Calculated properties

compound, symmetry, system, method, remark, result, lab value
PtPdGeSi, "P2_1/m, no. 11", -, GGA-PBEsol, -, lattice constant a 5.655 Å; unit cell dimension b 3.577 Å; c 6.071 Å; crystallographic density Dx 10.88 g cm⁻³; average nearest-neighbor distance 2.443 Å; lattice angle β of the conventional cell 90.35 °, -
WC-type niobium nitride, -, "S substituting for N (SN), 1 of 18 replaced", GGA-PBEsol, -, substitutional energy 2.12 eV, -
Bi3SbSe3Te3, -, "Br substituting for Se (BrSe) (next to 3 Bi) in a sheet, 1 of 6 replaced", GGA-PBE, -, substitutional energy 0.00 eV, -
Ga2Al3P5, Cm, "Sn substituting for Ga, 1 in 6", MS2, doubtful: it includes the strain energy of another functional's geometry, substitutional energy 1.82 eV, -
HfZr4N5, "I4/m, no. 87", -, r²SCAN, -, lattice constant a 7.230 Å; c 4.575 Å, -
Zr2AlC MAX phase, P63/mmc, "neutral Al interstitial, 32-atom cell, from the pure elements", LDA, -, formation energy -1.05 eV, -
GeSiO4, C2221, "neutral Si-on-Ge antisite, 24-atom cell, from the pure elements", MACE-MPA-0 (machine-learned potential), -, formation energy -3.60 eV, -
KAu4Sn2, "I4/mcm, no. 140", "La substituting for K (LaK), 1 of 4 replaced", PBE+D3(BJ), doubtful: it includes the strain energy of another functional's geometry, substitutional energy -0.92 eV, -
(11-20) PtHg2GaPb2 surface, "R-3m, no. 166", 4.7 Å thick, GGA-PBE, -, average nearest-neighbor distance 2.757 Å; slab thickness d between the centres of the outermost atoms 3.462 Å; separation of the closest pair of atoms 2.719 Å, -
AgZn3, P-6m2, "(11-20) surface, 4.3 Å film", GGA-PBE, -, average nearest-neighbor distance 2.620 Å; slab thickness d between the centres of the outermost atoms 2.877 Å; separation of the closest pair of atoms 2.585 Å, -
Ta6SnGe, "Pm-3, no. 200", -, GGA-PBE, doubtful, electronic density of states near the Fermi level (within about 0.4 eV) 0.882 states/eV per atom, -
WMoS4, P-6m2, "In substituting for Mo, under +3% of biaxial strain in the (0001) plane, 1 in 4", LDA, -, theoretical largest gap near EF 0.482 eV; theoretical energy of the lowest unoccupied state relative to the highest occupied state 0.000 eV, "undoped WMoS4 (alloy, P63/mmc): band gap 1.4 eV (photoluminescence at ambient conditions)"
MgCd3O4, "Amm2, no. 38", -, PBEsol+D3, -, hole conductivity effective mass (directional harmonic mean) 0.249 m₀, -
MoGeSi, "I4mm, no. 107", "Sb substituting for Ge (SbGe), 1 of 9 replaced", GGA-PBEsol, -, lattice constant a 3.263 Å; c 8.083 Å; mean distance between the dopant and its 10 nearest neighbours 2.727 Å; relative change in volume per atom 1.969 %, -
ZrTi2SnTe8, "P2/m, no. 10", "2D sheet, 2 ML", LDA, -, electronic density of states near the Fermi level (within about 0.2 eV) 0.449 states/eV per atom, -
(001) rock-salt lead selenide surface, -, 9.2 Å thick, GGA-PBE, -, specific surface energy 0.24 J m-2, -
(110) CoNiSi2 surface, "Pmm2, no. 25", 6.5 Å thick, r2SCAN+rVV10, -, electronic density of states near the Fermi level (within about 0.2 eV) 0.486 states/eV per atom; spin polarization near the Fermi level -14.03 %; maximum site-projected spin moment 0.758 μ_B, -
(101) LaMn2Ge2 surface, "I4/mmm, no. 139", 7.6 Å thick, MACE-MPA-0 (machine-learned potential), -, specific surface energy 1.17 J m-2, -
Ga5P4As, "Cm, no. 8", -, WC, -, hole conductivity effective mass (directional harmonic mean) 0.163 m₀, -
NaLiS2, "P3m1, no. 156", -, GGA-PBE, -, lattice constant a 4.272 Å; c 10.03 Å; crystallographic density Dx 1.970 g cm⁻³; average nearest-neighbor distance 2.469 Å; mean nearest-neighbour distance of S 2.174 Å, -
(010) Bi2Sb2Se3Te3 surface, "Cm, no. 8", 6.3 Å thick, GGA-PBE, -, theoretical lowest direct bandgap 0.309 eV, -
strontium sulfite (SrSO3), "P2_1/m, no. 11", "(010) face, 13.1 Å thick", vdW-DF2, -, specific surface energy 0.77 J m-2, -
Ca6HfO8, "Fm-3m, no. 225", "neutral vacancy on the Ca sublattice (VCa), vs. pure elements, 30 atoms/cell", GGA-PBEsol, -, formation energy 8.82 eV, -
(100) In3P2As surface, "I-4m2, no. 119", 8.4 Å thick, HSE06@PBE, -, electron affinity 3.72 eV, -